DFT results

Q: What does PBEsol+U give for Mg2Zn3S2Te3 (space group No. 160)?
A: The theoretical E_g (direct) is 0.757 eV.

Task: estimate the PBEsol result for the (11-20) facet of KIrS2 (space group No. 160) (thickness t = 12.9 Å).
Answer: theoretical E_g (direct) 0.384 eV

Experimentally, bulk CaCl2 (Pnnm) has a band gap of 10.5 eV (single crystal, XPS and quantum yield).
Task: estimate the HSE06 result for the (101) facet of rutile-type calcium chloride (thickness t = 6.9 Å).
Answer: theoretical E_g (direct) 6.291 eV

Q: What does HSE06 give for the (110) facet of Ca2Ge3O8 (space group No. 12) (thickness t = 15.4 Å)?
A: The theoretical E_g (direct) is 4.896 eV.

Q: What does HSE06 give for the (11-20) facet of KAcSeTe (space group No. 160) (thickness t = 4.6 Å)?
A: The theoretical E_g (direct) is 3.181 eV.

Q: What does r2SCAN give for the (100) facet of CaMgSi2P4 (space group No. 82) (thickness t = 15.8 Å)?
A: The theoretical E_g (direct) is 1.042 eV.

Q: What does vdW-DF-C09 give for Bi2PoSe2 (space group No. 160)?
A: The theoretical E_g (direct) is 0.257 eV.

When bulk ZrO2 (monoclinic, P21/c) is measured, the smallest direct gap is 5.3 eV (electron energy loss spectroscopy).
Task: estimate the HSE06@PBE result for the (110) surface of anatase-type ZrO2 (space group I41/amd) (5.7 Å film).
Answer: theoretical E_g (direct) 5.764 eV

Task: estimate the rev-vdW-DF2 result for a 2D sheet of ZrTiS4 (space group No. 10) (1L nanosheet).
Answer: theoretical E_g (direct) 0.429 eV

In the lab, bulk GaP0.2As0.8 (alloy, F-43m) shows a band gap of 1.65 eV (300 K, direct, electroreflectance).
Q: What does r2SCAN give for the (100) facet of Ga5PAs4 (space group No. 119) (thickness t = 7.9 Å)?
A: The theoretical E_g (direct) is 1.568 eV.

Task: estimate the HSE06 result for the (100) facet of K3OBr (space group No. 127) (thickness t = 14.5 Å).
Answer: theoretical E_g (direct) 1.524 eV

Task: estimate the N12-SX result for the (010) facet of K2Li2HfSe4 (space group No. 12) (thickness t = 6.0 Å).
Answer: theoretical E_g (direct) 1.485 eV